According to r2SCAN+SOC, GaBi (gallium bismuthide) (space group R-3m, No. 166) has a heat of formation of 0.31 eV atom⁻¹.
At the PET-OMat-S (machine-learned potential) level, LiInB<sub>2</sub>C<sub>2</sub> (space group P-3m1, No. 164) shows a mean atomic volume of 10.1 Å³ per atom.
At the GGA-PBE level, Mn<sub>2</sub>NiZn (space group P4/mmm, No. 123) shows a mean atomic volume of 13.2 Å³ per atom.
At the r²SCAN level, Mg<sub>3</sub>S<sub>2</sub>Te (space group P3m1, No. 156) shows a direction-averaged hole mass m<sub>h</sub> (harmonic mean) of 0.489 m_e.
According to GGA-PBEsol, a 2D form of WTe<sub>2</sub> (tungsten telluride) has an average nearest-neighbour interatomic distance of 2.713 Å, a thickness t measured between outermost atomic centres of 3.626 Å, an a of 3.496 Å and a W-site bond length averaged over the 6 nearest neighbours of 2.713 Å.
In experiments on MnWO4 (P2/c), the volume is 11.58 Å³/atom (diffraction). At the GGA-PBEsol level, wolframite-type manganese(II) tungstate (ferromagnetic (001) planes stacked antiferromagnetically) shows a mean atomic volume of 11.1 Å³ per atom.
At the PET-MAD-S 1.6 (machine-learned potential) level, Sc4AsN3 (space group Cm) shows a mean atomic volume of 17.1 Å³ per atom.
At the DFT-LDA level, TiMoS<sub>3</sub>Se (space group P3m1, No. 156) (ε<sub>biax</sub> = +1.5% in the (0001) plane, all other strains zero) shows an electronic density of states near the Fermi level (within about 0.4 eV) of 0.298 states/eV per atom.
According to PET-OMat-S (machine-learned potential), elpasolite cesium lithium yttrium chloride (-2.4% [001] uniaxial strain, lateral dimensions fixed) has an E<sub>strained</sub> − E<sub>unstrained</sub> of 1.534 meV/atom and a tension-positive uniaxial stress of -0.734 GPa.
At the GFN1-xTB (tight binding) level, Ga7AlP8 (space group P-4m2) (-1.2% biaxial strain in the (001) plane) shows an E<sub>strained</sub> − E<sub>unstrained</sub> of 2.163 meV/atom and a mean biaxial stress (tension positive) of -1.312 GPa.
According to GGA-PBE, PbSnS<sub>2</sub> (space group P4/mmm, No. 123) (with the lattice vectors of PbSnSe<sub>2</sub>) has a Hill-averaged shear modulus G<sub>H</sub> of 24.74 GPa, a Young's modulus (Voigt–Reuss–Hill average) of 59.53 GPa, a C11 of 64.78 GPa, a C12 of 23.02 GPa, a C13 of 12.14 GPa and a C33 of 76.77 GPa.
Measurements on SiC (cubic, F-43m) find a smallest direct gap of 6.0 eV (300 K). At the rev-vdW-DF2 level, 10H-silicon carbide (space group P3m1, No. 156) shows a calculated smallest valence-to-conduction band gap at the same k-point of 3.132 eV.
At the WC level, Al<sub>3</sub>AsSb<sub>2</sub> (space group I-4m2, No. 119) shows a mean atomic volume of 27.0 Å³ per atom.
At the PBE+D3(BJ) level, LiCuBr<sub>2</sub> (space group P-4m2, No. 115) ((001) in-plane biaxial strain of -1.5%) shows a total (electronic + ionic) dielectric constant of 5.7.
At the MACE-MPA-0 (machine-learned potential) level, Ba3ZrNb2O9 (space group P4/mmm) shows a compression modulus of 154 GPa.
Experiment gives unstrained FePt2Ni (ferronickelplatinum, P4/mmm) a density of 15.39 g/cm³ (calculated from X-ray cell). According to GGA-PBEsol, FePt<sub>2</sub>Ni (space group Cmmm, No. 65) ((001) in-plane biaxial strain of +2%) has an a of 5.509 Å, a b of 7.319 Å, a unit-cell parameter c of 2.659 Å, a density of 15.63 g cm⁻³, an average nearest-neighbour interatomic distance of 2.648 Å and a min. Fe–1NN distance of 2.648 Å.
According to r2SCAN+rVV10, HfZrS<sub>3</sub>Se (space group P3m1, No. 156) has a C13 of 8.95 GPa, a C33 of 37.45 GPa, a C44 of 10.37 GPa and a Poisson's ratio (Voigt–Reuss–Hill average) of 0.221.
At the GW (G0W0@PBE) level, GeSi<sub>3</sub>C<sub>4</sub> (space group P3m1, No. 156) shows a calculated band-gap energy of 2.73 eV.
According to r²SCAN, Nb<sub>2</sub>TiWO<sub>8</sub> (space group Cm, No. 8) (uniaxial [001] strain of +1.5%) (remark: doubtful) has an E<sub>strained</sub> − E<sub>unstrained</sub> of -10.93 meV/atom.
According to SevenNet-0+D3(BJ) (machine-learned potential), WMo<sub>3</sub>S<sub>8</sub> (space group Pmm2, No. 25) has a lowest ω<sub>opt</sub>(Γ) (< 0 if imaginary) of 29.63 cm^-1.
At the GGA-PBEsol level, In<sub>2</sub>AsSb (space group P-4m2, No. 115) ((001) in-plane biaxial strain of +3%) shows a mean biaxial stress (tension positive) of 1.707 GPa.
According to DFT-LDA, ScInN<sub>2</sub> (space group P4/mmm, No. 123) (uniaxial [110] strain of +0.5%) (remark: doubtful) has a direction-averaged hole mass m<sub>h</sub> (harmonic mean) of 0.499 m_e.
At the r²SCAN level, La<sub>3</sub>Cr<sub>5</sub>SnO<sub>14</sub> (space group P321, No. 150) shows a net spin moment of 0.65 μ_B/atom.
According to GGA-PBE, Sc2Pt8GaSb (space group R3m) has an electronic density of states near the Fermi level (within about 0.4 eV) of 0.463 states/eV per atom.